First-principles data

Task: estimate the PBE0@PBE result for Hg2SO4 (P2/c) (-1% biaxial strain in the (001) plane).
Answer: calculated smallest valence-to-conduction band gap at the same k-point 4.840 eV

Task: estimate the HSE06@PBE result for rhombohedral magnesium metagermanate (#155) ((11$\bar{2}$0) plane strained biaxially by +0.8%).
Answer: calculated smallest valence-to-conduction band gap at the same k-point 4.798 eV
In the lab, unstrained MgGeO3 (Pbca) shows an optical gap of 5.68 eV (polycrystal, 295 K, diffuse reflectance).